{"compound": "SrZnOSe", "space_group": "P63mc", "method": "r2SCAN", "O p-orbital contribution to the top of the valence band [%]": 11}
{"compound": "La2Rh5B4", "space_group": "Fmmm", "experiment": "volume = 14.17 Å³/atom (diffraction)", "method": "PBE", "average volume per atom [Å^3/atom]": 14.4}
{"compound": "LiIrS2", "space_group": "Pnma", "method": "r2SCAN+rVV10", "average volume per atom [Å^3/atom]": 14.9}
{"compound": "LaMnSbO", "space_group": "P4/nmm", "system": "transition: Néel", "method": "r2SCAN+rVV10 fit to orders", "Weiss constant from a fit to ordered spin states [K]": -1764}
{"compound": "AlP", "space_group": "Aem2", "experiment": "AlP (phase not stated): band gap = 2.45 eV (approximate)", "method": "HSE06", "calculated energy band gap [eV]": 2.79}
{"compound": "AgBi3S5", "space_group": "C2/m", "experiment": "volume = 24.46 Å³/atom (diffraction)", "method": "r2SCAN+rVV10", "average volume per atom [Å^3/atom]": 24.4}
{"compound": "copper(II) sulfide", "space_group": "I41/acd", "system": "no spin", "method": "PBE", "calculated energy band gap [eV]": 0.00}
{"compound": "MgMnSnSe4", "space_group": "Imma", "method": "r2SCAN", "magnetic moment per atom [μB/atom]": 0.00}